Calculated properties

D023 zirconium trialuminide; DFT-r2SCAN; formation energy from the elements: -0.5 eV atom⁻¹ [measured: formation enthalpy = -206.4 kJ/mol (D023 tetragonal (tI16), 298 K, solution calorimetry in liquid Al)]
Cd5 S1 Se4(100) surface in I-4, 14.3 Å film; vdW-DF2; valence band maximum below the vacuum level: 5.7 eV
silver thioarsenate in Pmn21, Ga_Ag center (site 1 of 2), 1 in 12; r2SCAN0; calculated width of the largest electronic gap close to E_F: 2.457 eV; calculated E_LUMO − E_HOMO: 2.457 eV
Cd1 S2 Se10 Zn11 in R3, far pair; DFT-HSE06 (remark: doubtful: the reference from which the result counts may be unsound); pair binding energy (negative = bound): 0.044 eV